Calculated properties

## fluorite-type ScH2, non-spin-polarized
r²SCAN results
crystallographic density D_x: 2.88 g/cm^3
total DOS at the Fermi energy: 0.224 per eV per atom
lab value: ScH2 (CaF2 type, Fm-3m): density = 2.851 g/cm³ (298 K)

## Ba6Sr4V6O25 (P3)
HSE06 results
theoretical energy band gap: 3.8 eV

## AgTaO3 (R-3c)
HSE06 results
net spin moment: 0.0 μ_B/atom

## LiTlMgZnS4 (I-4)
r²SCAN+rVV10 results
theoretical energy band gap: 2.0 eV

## OsAlSb (Cmce), (111) surface
r²SCAN+rVV10 results
E_surf: 1.1 J/m²

## V11O17 (R-3m)
r²SCAN results
remark: the magnetic order is undecided
maximum magnetic moment on an individual atom: 1.83 Bohr magnetons
saturation magnetization: 0.51 T
magnitude of the spin polarization at the Fermi level: 31 %
magnetic energy difference ΔE = E_other − E_FM (lowest-energy other order): -4 meV per magnetic atom

## Zr3Ir3SiP2 (P-62m), hydrogen interstitial
r²SCAN results
binding energy E_b of one inserted H atom: -0.90 eV
V(host + one H atom) − V(host): 3.1 Å³
Δμ_tot of the cell upon incorporation of a single H atom: -1.2 Bohr magnetons

## TlCoRhO4 (P21/m), (001)-oriented surface
r²SCAN results
E_surf: 0.1 J/m²

## β-MnO2 (P42/mnm)
r²SCAN+rVV10 results
cell volume per atom: 9 Å³ per atom
lab value: volume = 9.30 Å³/atom (diffraction)

## InGa2AlAs4 (I-42m)
G0W0 from r²SCAN (with r²SCAN's spin-orbit coupling added) results
theoretical spin-orbit-corrected G0W0 minimum direct gap: 1.44 eV
theoretical energy of the minimum direct gap above E_g in G₀W₀ with SO coupling: 0.00 eV

## AlRhF6 (Fm-3m)
r²SCAN results
heat of formation: -2.7 eV/atom

## LiGaO2 (Pna21)
r²SCAN results
net spin moment: 0.0 μ_B/atom